Computed values

chalcostibite copper antimony disulfide, ε_biax = +1.2% in the (100) plane by r2SCAN → energy relative to the unstrained cell 1.930 meV/atom, mean in-plane stress, positive in tension 1.183 GPa
cubic Pt3ZrB (space group Pm-3m) by MACE-MPA-0 (machine-learned potential) → volume 16 Å³/atom
tetragonal ordered Sc0.2Ga0.8N (space group I4/m) by r²SCAN+D3(BJ)-ATM → calculated band gap 2.1 eV
rhombohedral Al2In3P2Sb3 (space group R3m), constrained to the Ga3Al2P2Sb3 lattice by rMS-RPBEl → density of states within about 0.2 eV of the Fermi level 0.101 states/eV per atom
monoclinic BiScLi2Te4 (space group P2/m) by rev-vdW-DF2 → bulk modulus 36 GPa
TaNbAsP (space group Pmm2), -3% biaxial strain in the (001) plane by r2SCAN (remark: without LO-TO splitting) → highest zone-center phonon frequency 399 cm-1
tetragonal PbAl4 (space group I4/m) by LDA → density of states within about 0.2 eV of the Fermi level 0.450 states/eV per atom
tetragonal SnScBa (space group P4/nmm) by HSE06 → formation energy -0.7 eV/atom
Cu2MnSnS4 (space group I-4), on the lattice of Cu2MgSnS4 by r2SCAN → largest spin moment on one atom 4.273 μB; vs measured: Cu2MnSnS4 (I-42m): ordered moment = 4.28 μB (for Mn, at 2 K, by neutron diffraction, on a single crystal)
Ta2AgPt5 (space group P4/mmm) by HSE06 → formation energy -0.7 eV/atom
rhombohedral PdRh3Ca2 (space group R-3m) by r²SCAN+rVV10 → formation energy -0.5 eV/atom
HfNb3Ru2Zn2 (space group I4mm) by HSE06 → formation energy -0.2 eV/atom
tetragonal CdAu2SiSe4 (space group I-42m) by LDA → formation energy -0.2 eV/atom
CdI2-type vanadium diiodide (space group P-3m1), -1.5% [1-100] uniaxial strain by PBEsol+DMFT → largest lasting moment of a d shell in the paramagnet 3.022 μB, largest instantaneous moment of a d shell 3.115 μB
face-centered tetragonal indium by PBEsol → density of states within about 0.2 eV of the Fermi level 0.432 states/eV per atom, mean Fermi velocity 15.31 10⁵ m/s, Drude plasma energy (mean over directions) 10.59 eV, Drude plasma energy (in the basal plane) 10.46 eV, Drude plasma energy (along c) 10.83 eV, resistivity times mean free path, ρλ (mean over directions) 7.146 10⁻¹⁶ Ω m²; vs measured: plasma energy = 10.9 eV (unrestricted Drude plus two-Lorentz fit)
trigonal Ga2Zn2LaBa (space group P-3m1) by HSE06 (remark: without LO-TO splitting) → highest zone-center phonon frequency 180 cm-1